Simulation summary

With r2SCAN, we obtain for rocksalt indium(III) arsenide (at a pressure of 4 GPa) a lattice constant a of 5.594 angstrom, a volumetric mass density of 7.200 g/cc, a ⟨d<sub>NN</sub>⟩ of 2.797 angstrom, a shortest bond length from As to its first coordination sphere of 2.797 angstrom, a maximum distance from As to its first-shell neighbors of 2.797 angstrom and a relative volume variation of -4.808 %. Experimentally, InAs (F-43m) at ambient pressure has a density of 5.67 g/cm³.

Calculations on C7 Hf2 Si5 (R3m) with PBEsol yield a calculated lowest direct bandgap of 0.975 eV.

With HSE06, we obtain for ordered SrPt<sub>2</sub>Sn<sub>0.5</sub>Ge<sub>0.5</sub>Si (P-4m2) (at a pressure of 16 GPa) a calculated energy gap of 0.00 eV.

Calculations on In1 Li1 O2 (P6<sub>3</sub>/mmc) with AM05 yield a ΔH<sub>f</sub> of -1.63 eV atom⁻¹.

Calculations on Sc4CGa2 (I4/mmm) (on the lattice of Y4CGa2) with HSE06 (remark: doubtful: the average over energy may be far from the value at the Fermi level itself, and can even change the other way) yield a density of states N(E) averaged over approximately E<sub>F</sub> ± 0.2 eV of 0.170 states/eV per atom.

Calculations on Ba1 La2 O6 Pb1 (R-3) with HSE06 yield a volume of 17.8 A^3/atom.

Calculations on Cd1 Cs1 La1 Te3 (Cmcm) (-0.75% [100] uniaxial strain) with PBEsol yield a volume of 38.5 A^3/atom. As measured, unstrained Cd1 Cs1 La1 Te3 (Cmcm) has a volume of 39.28 Å³/atom (293 K, diffraction).

With BEEF-vdW, we obtain for stannite Cu<sub>2</sub>CdSnTe<sub>4</sub> a volume of 32.1 A^3/atom.

With rVV10, we obtain for C18H8N4O2 (C2/m) (+2% uniaxial strain along [100]) (remark: doubtful) a m<sub>e</sub>* of 1.32 mₑ.

With PET-MAD-S 1.6 (machine-learned potential), we obtain for Ir1 Pd4 Zn5 (P4/mmm) a second-order elastic constant C<sub>44</sub> of 83.34 GPa and a Poisson's ratio (Voigt–Reuss–Hill average) of 0.362.

Calculations on Al3 Co4 Si1 (P4/mmm) (at a pressure of 5 GPa) with PBEsol yield a density of states N(E) averaged over approximately E<sub>F</sub> ± 0.2 eV of 0.523 states/eV per atom, a spin polarization around the Fermi energy of 17.51 %, a largest atomic spin magnetic moment of 0.423 Bohr magnetons, an E<sub>MAE</sub> (easy axis > 0) of 0.000 meV/atom, an E<sub>MCA</sub>/V (easy axis positive) of -0.001 MJ/m³ and an orbital moment m<sub>orb</sub> of the most strongly magnetic element of 0.006 Bohr magnetons.

Calculations on Co1 Ni1 Si2 Zr2 (C2/m) with PET-OMat-S (machine-learned potential) yield a volume of 14.9 A^3/atom.